Computed values

GaSc3N4 [P-43m]
functional: PBE
volume per atom: 14.0 Å^3/atom

RbIF$_{2}$ [R$\bar{3}$m, No. 166]
functional: PBEsol
volume per atom: 24.4 Å^3/atom

TaNb$_{3}$AsP$_{3}$ [Cm, No. 8], biaxial ε$_{∥}$ = +3%, (001) plane
functional: PBEsol
volume per atom: 16.5 Å^3/atom

CdMnTe$_{2}$ [P$\bar{3}$m1, No. 164], uniaxially strained by -3% along [0001]
functional: MACE-MPA-0 (machine-learned potential)
volume per atom: 26.9 Å^3/atom

SnGe$_{3}$Si$_{2}$N$_{8}$ [Pm, No. 6], biaxial ε$_{∥}$ = +0.5%, (001) plane
functional: PBE+D3(BJ)
volume per atom: 12.4 Å^3/atom

PbSnSTe [Pmm2, No. 25], biaxial ε$_{∥}$ = +0.5%, (001) plane
functional: LDA
volume per atom: 29.3 Å^3/atom

In$_{2}$AlSb$_{3}$ [P3m1, No. 156]
functional: PBEsol
volume per atom: 32.5 Å^3/atom

Sn$_{2}$C$_{5}$Si [R3m, No. 160]
functional: SCAN
volume per atom: 12.5 Å^3/atom

Sn$_{3}$SSe$_{5}$ [R3, No. 146], biaxial ε$_{∥}$ = +1.5%, (0001) plane
functional: PBE+D3(BJ)
volume per atom: 25.4 Å^3/atom

matlockite-type BaFI
functional: PBEsol
volume per atom: 27.7 Å^3/atom
lab value: volume = 28.74 Å³/atom (diffraction)

α-NaS [P-62m], at 2 GPa
functional: PBE+D3
volume per atom: 20.8 Å^3/atom
lab value: NaS (R-3m) at ambient pressure: volume = 26.23 Å³/atom (diffraction)

TaNbS$_{5}$ [Pmn2$_{1}$, No. 31]
functional: PBE
volume per atom: 32.3 Å^3/atom

ScAlN$_{2}$ [R$\bar{3}$m, No. 166], biaxial ε$_{∥}$ = -0.5%, (10$\bar{1}$0) plane
functional: PBEsol
volume per atom: 9.7 Å^3/atom

Cd$_{3}$STe$_{2}$ [I$\bar{4}$m2, No. 119], biaxial ε$_{∥}$ = +1%, (100) plane
functional: r2SCAN
volume per atom: 32.1 Å^3/atom

CoCuSn$_{2}$ [P$\bar{3}$m1, No. 164], biaxial ε$_{∥}$ = -0.8%, (11$\bar{2}$0) plane
functional: PBEsol
volume per atom: 17.1 Å^3/atom

CdHg2Te3 [P3m1]
functional: PBE
volume per atom: 36.5 Å^3/atom